First-principles data

Formula & Space group & System & Theory & Remark & Result & experiment \\
\hline
Ba8 In8 O19 & Cm & H_i & HSE06 & - & (+/−) CTL above the VBM 1.98 eV; (+/−) CTL below the CBM 0.53 eV & - \\
luzonite-type InGa3P4 & P-43m & self-trapped electron & r2SCAN & no self-trapped carrier was found & E_ST 0.00 eV & - \\
H1 K1 Na2 O2 & I4mm & Na_K, in the growth environment that most promotes this defect & r2SCAN with HSE06 band edges & - & defect formation energy of the 0 charge state for E_F at the valence band edge 0.37 eV; defect formation energy of the -1 charge state for E_F at the valence band edge 4.75 eV & - \\
(013)-oriented F1 La5 N4 surface & Immm & terminated by a half layer of F, with La beneath & r2SCAN & - & outward displacement of the outermost F atoms relative to the slab centre -0.28 Å & - \\
Li2Mg2(SO4)3 & Pbcn & C on O's site, site 8d at 0.18 0.17 0.74, in the growth that favours it most & r2SCAN with HSE06 band edges & further charges may be stable & defect formation energy at mid-gap 5.18 eV & - \\
HfxMo1−xS2 (x = 0.619) & P-3m1 & random solid solution & r2SCAN+rVV10 & - & E_form -1.3 eV/atom & - \\
Co5B16 & Pmma & (001) surface, ending in B (out of 3 B) over B, 2 Co, half a plane of B, 2 B, 4 B, 2 B (out of 3 B) and 2 B & r2SCAN & - & WF 5.2 eV & - \\
Sn3Se4 & R-3m & (0001) surface, ending in Se over Sn & r2SCAN+rVV10 & - & WF 5.3 eV & - \\
monoclinic hafnia & - & La_Hf-Li_i complex & PBE0 & - & E_bind (La_Hf^{0} + Li_i^{+} → (La_Hf-Li_i)^{+}, isolated defects minus complex) 0.24 eV; E_bind (La_Hf^{-} + Li_i^{+} → (La_Hf-Li_i)^{0}, isolated defects minus complex) 0.36 eV & - \\
(211)-oriented CsCl-type barium selenide surface & - & BaSe-terminated, with BaSe beneath & r2SCAN+rVV10 & - & mean in-plane tensile surface stress 0.6 N/m & - \\
As1 Bi2 S2 & C2/m & pair of As_Bi and Bi_As antisite defects, charge: 0 & r2SCAN+rVV10 & - & formation energy of a close antisite pair 0.54 eV & - \\
(11-20)-oriented Cu1 La1 Mg1 P2 surface & P3m1 & Cu1 La1 Mg1 P2-terminated, with Cu1 La1 Mg1 P2 beneath & r2SCAN & - & outward displacement of the outermost La atoms relative to the slab centre -0.05 Å; outward displacement of the outermost Mg atoms relative to the slab centre -0.15 Å; outward displacement of the outermost Cu atoms relative to the slab centre -0.53 Å; outward displacement of the outermost P atoms relative to the slab centre -0.02 Å & - \\
(10-11)-oriented zinc telluride surface & P6422 & terminated by a half layer of Zn, with Zn and Te beneath, from the bulk band edges & r2SCAN+rVV10 & - & ionization potential 5.2 eV & ZnTe (F-43m): ionisation energy 5.79 eV \\
α-quartz SiO2 & P3221 & C on Si's site next to Hf on Si's site & HSE06 & C_Si–Hf_Si can rearrange into a lower defect & (+/0) CTL above the VBM 1.04 eV; (+/0) CTL below the CBM 6.74 eV & - \\
(100)-oriented Ag3 Ru1 Sc2 surface & P4/mmm & terminated by a half layer of Sc2Ag, with RuAg2 beneath & r2SCAN & - & specific surface energy 1.6 J m⁻² & - \\
alpha-Si3N4 & P31c & interstitial Si & HSE06 & - & zero-phonon transition energy for electron capture by the q = +2 defect 3.32 eV; lattice reorganization energy λ (e⁻ capture, initial q = +2) 0.85 eV; ⟨ħω⟩ (e⁻ capture, initial q = +2) 73 meV; lower-bound estimate of the Huang–Rhys parameter S for electron trapping in charge state +2 11.6; configuration-coordinate crossing-point barrier for electron capture by the +2 charge state 1.80 eV; vertical emission energy for radiative electron capture by the +2 state 2.47 eV & - \\
Cr2B & I4/mcm & dilute Cu solute & r2SCAN & it replaces Cr; with a chemical potential of 0.0 eV for the replaced atom & enthalpy of solution from the pure element 1.20 eV & - \\
KNaNdTaO5 & P4/nmm & O vacancy, site 8j at 0.02 0.02 0.67 & DD-RSH-CAM & further charges may be stable; 4f levels left out & (2+/0) CTL above the VBM 5.35 eV; (2+/0) CTL below the CBM 1.46 eV & - \\
gamma-indium monoselenide & - & - & r2SCAN+rVV10 & - & E_form -0.7 eV/atom & formation enthalpy -0.611 eV per atom (at 298 K) \\
Ce1 S3 & Cmcm & - & r2SCAN+rVV10 & - & electron affinity (EA) of a single layer 5.57 eV; layer height h from lowest to highest nucleus 6.00 Å; layer-to-layer distance in the crystal 9.08 Å; shortest interlayer contact 3.69 Å & - \\
(0001)-oriented ytterbium oxyselenide surface & P-3m1 & O-terminated, with Yb beneath & r2SCAN & - & WF 5.2 eV & - \\
(100)-oriented Ga1 N1 Y3 surface & Pm-3m & YGa-terminated, with Y2N beneath and, on the other side, Y2N-terminated, with YGa beneath & r2SCAN & - & average surface formation energy 1.14 J m⁻²; mean tensile surface stress averaged over in-plane directions 1.6 N/m & - \\
Ba2 Hf1 O4 & I4/mmm & O_i & HSE06 & - & (0/2−) CTL above the VBM 2.56 eV; (0/2−) CTL below the CBM 2.29 eV & - \\
(10-10)-oriented Mn1 Ni1 Se2 surface & P-3m1 & Se-terminated, with NiMn beneath, from the bulk band edges & r2SCAN & - & ionization potential 5.4 eV & - \\